DFT results

| Formula | Symmetry | Case | experiment | Method | Remark | Result |
|---|---|---|---|---|---|---|
| HgMg2Te3 | I-4m2 | - | - | HSE06 with spin-orbit coupling where it matters, over all directions | - | me* 0.15 mₑ |
| LaCaO2 | Fd-3m | - | - | DFT (r2SCAN) | - | modulus of rigidity 67 GPa; Young modulus 170 GPa |
| CuMg2AlSe4 | I-42m | - | - | DFT (r2SCAN) | - | net magnetization 0.00 μB/atom |
| Cu3Ca2O5 | Cmmm | - | - | r²SCAN+U | - | E_form -1.79 eV per atom |
| Zn2GeSiN4 | P21 | - | - | DFT (r2SCAN) | - | modulus of rigidity 114 GPa; Young modulus 288 GPa |
| ordered HgTa0.5Nb0.5HS2 | P3m1 | - | - | hybrid DFT (HSE06) | - | calculated energy gap 0.73 eV |
| Cd2Si3Se6S2 | P2 | bands: r2scan, direction: fastest, kelvin: 300, field: 100, length: 50 | - | Monte Carlo on r²SCAN's valleys | - | maximum electron drift velocity 1.04 10⁷ cm/s; field strength at which the electron drift velocity rises to 90% of its maximum 100 kV/cm; electric field at peak electron drift velocity 160 kV/cm; drop in electron drift velocity from its peak to its value at twice the peak field 21 %; v_drift (electrons, F = 100 kV/cm) 0.94 10⁷ cm/s; average electron energy at 100 kV/cm 0.100 eV |
| ZnCoCr4O8 | F-43m | temperature: 300, mass of: Cr, mass: 27.0 | - | Boltzmann equation in r²SCAN+U, with Cr's mass set to 27 | without scattering by spins | κ_lat,b(300 K) from r²SCAN+U BTE calculations with the mass of one atomic species changed 41.21 W m-1 K-1; r²SCAN+U Boltzmann transport lattice thermal conductivity κ_lat along c at 300 K with one element assigned a different mass 41.21 W m-1 K-1 |
| Re2Mo10ThPbSe6S10 | P-1 | - | - | hybrid DFT (HSE06) | - | calculated energy gap 1.52 eV |
| SnIn2Cd | P4/mmm | - | - | r²SCAN+rVV10 | - | net magnetization 0.00 μB/atom |
| Pb3Ga4Al6GeO20 | C2/m | - | - | DFT (r2SCAN) | - | ρ 5.77 g/cm^3; signed distance to the hull of all other phases (positive above) -2 meV/atom; cohesive energy per atom 5.47 eV per atom |
| Al5Sc3O12 | R3 | - | - | hybrid DFT (HSE06) | - | calculated energy gap 6.92 eV |
| NbTi2BiK2O9 | Pmm2 | - | - | hybrid DFT (HSE06) | - | calculated minimum vertical gap between the valence and conduction bands 4.07 eV |
| ZrLu3N4 | C2/m | - | - | DFT (r2SCAN) | - | net magnetization 0.00 μB/atom |
| Bi2InNi3Zr2Y | Imm2 | - | - | r²SCAN+rVV10 | - | ρ 8.91 g/cm^3; signed distance to the hull of all other phases (positive above) 38 meV/atom; cohesive energy per atom 4.92 eV per atom |
| PtNiMg2Ca5Ba3 | Imm2 | - | - | DFT (r2SCAN) | - | atomic volume 34.6 Å^3/atom |
| GeNbCl5F3 | P-1 | - | - | hybrid DFT (HSE06) | - | calculated energy gap 2.33 eV |
| FeCoAg2O4 | R-3m | - | - | r²SCAN+U | - | maximum on-site magnetic moment 3.97 μB; volume magnetization μ0M 0.00 T; E(lowest non-FM order) − E(FM) -8 meV per magnetic atom |
| Al25Si4 | I-43m | - | - | r²SCAN, from the Fermi surface | - | ⟨ωp⟩ 5.95 eV |
| Mo3CH2 | Immm | - | - | DFT (r2SCAN) | - | r2SCAN logarithmically averaged phonon energy ħω_log 26.0 meV; London magnetic penetration depth of the defect-free crystal from r2SCAN 48 nm; coherence length ξ of the defect-free superconductor calculated with the r2SCAN functional 48 nm; relative width of the superconducting gap distribution on the Fermi surface (r2SCAN functional) 31 %; twice the first moment of the Eliashberg function α²F(ω) in r2SCAN 1148 meV²; thermodynamic critical field μ₀H_c(T = 0 K) 110 mT |
| Ti8Be6Pb2Sr7O31 | P2 | - | - | DFT (r2SCAN) | - | E_form -3.14 eV per atom |
| InSBr | Pmmn | - | - | HSE06+D3 | relaxed again to a c axis 16% shorter than its try's | ω_max(Γ) in HSE06 without LO-TO splitting 340 cm-1; fraction of the total IR intensity in the strongest line (HSE06) 50 %; HSE06 IIR of the most intense line 481 km/mol per formula unit; volume-normalized sum of all IR mode intensities calculated with HSE06 12.84 km/mol per Å³; wavenumber of the most intense infrared band calculated with HSE06 191 cm-1 |
| Sm7Mo7O30 | R-3 | temperature: 300 | - | Boltzmann equation in r²SCAN+U | without scattering by spins | mean phonon thermal conductivity κph at 300 K calculated using r2SCAN with a Hubbard U correction 1.69 W m-1 K-1; lattice thermal conductivity along the least conductive direction at 300 K (BTE, r2SCAN+U) 1.64 W m-1 K-1; ratio of κph along the most conductive direction to that along the least conductive (300 K, Boltzmann equation, r²SCAN+U) 1.04 |
| BaCdZnSb2 | Pnma | temperature: 600, bands: hse06, carriers: electrons, doping: 19 | - | perturbation theory (r²SCAN) | - | ε∞ used in AMSET 15.6 |
| monoclinic V2O3 | - | - | ordered moment 1.2 μB (for V, neutron diffraction) | r²SCAN+U | the magnetic order is undecided | maximum on-site magnetic moment 1.46 μB; volume magnetization μ0M 0.00 T |
| AgBa8P5 | P2221 | - | - | DFT (r2SCAN) | - | bulk elastic modulus 32 GPa |
| AlNi2PrSi2 | Cmmm | - | - | DFT (PBEsol) | - | atomic volume 15.0 Å^3/atom |
| Cr2ScNdB8 | Amm2 | - | - | DFT (r2SCAN) | - | ρ 5.36 g/cm^3; DOS(EF) 0.056 per eV per atom |
| V5SbO15 | P4/n | - | - | hybrid DFT (HSE06) | - | calculated energy gap 2.21 eV |
| Hf2Mg6N6ClF | Fm-3m | - | - | a symmetry test for piezoelectricity | - | maximum energy harvesting figure of merit e31,f²/ε 0.0 GPa; hydrostatic charge constant (dh) 0.0 pC/N; maximum shear piezoelectric coefficient 0.0 pC/N; max. thickness-shear k² 0.0 % |
| (110)-oriented Cu2HfSc surface | Fm-3m | - | - | DFT (r2SCAN) | - | surface formation energy 1.59 J m⁻² |
| ordered AgInTe0.5Se1.5 | C2 | - | - | r²SCAN+rVV10 | - | modulus of rigidity 13 GPa; Young modulus 35 GPa |